Simulation summary

HSE06@PBE gives Ge₂O₆Sn [C222] a calculated band gap of 4.1 eV.

Experiment gives BaO3Ti (P4mm) a band gap of 3.3 eV. GW (G0W0 from PBE) predicts that tetragonal perovskite BaO₃Ti has a calculated band gap of 3.3 eV.

DFT-r2SCAN gives C₃HfMoTa [P-3m1] a calculated band gap of 0.0 eV.

Experiment gives O2Sn (tetragonal, P42/mnm) a band gap of 3.54 eV (300 K). HSE03 gives O₂Sn [P4₂/nmc] a calculated band gap of 2.3 eV.

LDA (VWN) gives AsIn₃P₂ [P3m1] a calculated band gap of 0.2 eV.

As measured, BRe3 (Cmcm) has a band gap of 0 eV (a metal, no gap). PBE+rVV10L predicts that BRe₃ [Cmcm] has a calculated band gap of 0.0 eV.

DFT-PBE predicts that Co₃CrSi₄ [R3] has a calculated band gap of 0.0 eV.

HSE06@PBE gives SrZrO3 [P4mm] a calculated band gap of 5.2 eV.

WC predicts that O₆ScSr₂V [P4/mmm] has a calculated band gap of 0.0 eV.

DFT-HSE06 predicts that a 2D slab of GeSe (biaxial strain ε_∥ = -3%) (remark: doubtful: the k-points may have missed a band edge, or a crossing of bands) has a calculated band gap of 0.8 eV.

When unstrained BaCu2S2 (phase not stated) is measured, the band gap is 2.3 eV. DFT-r2SCAN gives tetragonal BaCu₂S₂ (+2% axial strain in the [100] direction) a calculated band gap of 0.7 eV.

HSE06@PBE gives BIn₅P₆ [Cm] a calculated band gap of 1.3 eV.

DFT-PBE gives AlGaN₂ [P3m1] a calculated band gap of 2.4 eV.

PBE0 gives Cu3VSeS3 [R3m] (+0.75% biaxial strain in the (0001) plane) a calculated band gap of 2.8 eV.

As measured, unstrained ZrS3 (monoclinic, P21/m) has an optical gap of 2.17 eV (single crystal, optical transmission). GW (G0W0 from PBE) gives ZrS3 [P21/m] (on the lattice of TiS3) (remark: doubtful: the step to a band edge, which was taken from another method's bands, may not hold here) a calculated band gap of 0.8 eV.

RPBE gives CrFeHgZn [P4mm] (remark: not the ground state; doubtful: it relaxed to a cell whose proportions differ from the given one's by over 8%) a calculated band gap of 0.0 eV.

When CSi (P63mc) is measured, the band gap is 3.26 eV (4H, indirect). DFT-PBEsol predicts that 4H-CSi (initial structure: P63mc, variant 2) has a calculated band gap of 2.1 eV.

When O3SrTi (Pm-3m) is measured, the band gap is 3.18 eV (cubic perovskite). DFT (LDA) predicts that cubic O₃SrTi [Pm-3m] has a calculated band gap of 1.8 eV.

DFT-PBEsol gives TiSiC2 [R3m] (+1% uniaxial strain along [0001]) a calculated band gap of 1.2 eV.

DFT-PBE gives La₂NiSb₄Zn [P-4m2] (-2.4% (110) biaxial strain) a calculated band gap of 0.0 eV.

revPBE+D3(BJ) gives AlInPSb [R3m] a calculated band gap of 0.0 eV.

PBE+D3(BJ) gives Mo₂S₈TiV [P-6m2] a calculated band gap of 0.0 eV.

DFT-PBE predicts that C₂SiSn [I-42d] has a calculated band gap of 1.3 eV.

DFT-PBEsol predicts that a 2D slab of Sc₂SnTe₄ has a calculated band gap of 0.6 eV.

HSE06@PBE predicts that Mg2CdZn3O6 [P3m1] (+2% biaxial strain in the (11-20) plane, other dimensions held) has a calculated band gap of 2.6 eV.

Measurements on TaN (ε, hexagonal B35) find a band gap of 0 eV (a metal, no gap). PBEsol0 gives TaN [I41md] a calculated band gap of 1.5 eV.

DFT-HSE06 predicts that Cd₃SSe₂ [Immm] has a calculated band gap of 0.4 eV.

PBE+D3(BJ) predicts that MgO₂Sn [P2₁/m] ([001]–[010] shear strain: +2.4%) has a calculated band gap of 1.7 eV.

revTPSS predicts that AsGaInSb [R3m] has a calculated band gap of 0.0 eV.

DFT-r2SCAN gives Cd₄S₃Se₃Zn₂ [P-3m1] a calculated band gap of 0.0 eV.

HSEsol predicts that As₂Ga₃InSb₂ [P3m1] (+1.6% (0001) biaxial strain) has a calculated band gap of 0.0 eV.

B3LYP+D3(BJ) predicts that NaNbO₂S [P4/mmm] (at 20 GPa) has a calculated band gap of 2.1 eV.